Calculated properties

Formula; Symmetry; Case; Method; Volume [Å³/atom]; experimental value
WMoSe4; No. 12; -3% [010] uniaxial strain; PBE+D3(BJ); 19; -
Zr2S2SeTe; No. 156; -; PBE+D3(BJ); 25; -
MnP-type platinum monogermanide; -; ε_biax = +1% in the (001) plane; GGA-PBEsol; 16; unstrained PtGe (Pnma): volume 16.08 Å³/atom (diffraction)
Ag2Cu3NiAl2; No. 160; under 3 GPa pressure; PET-OMAD-S (machine-learned potential); 13; -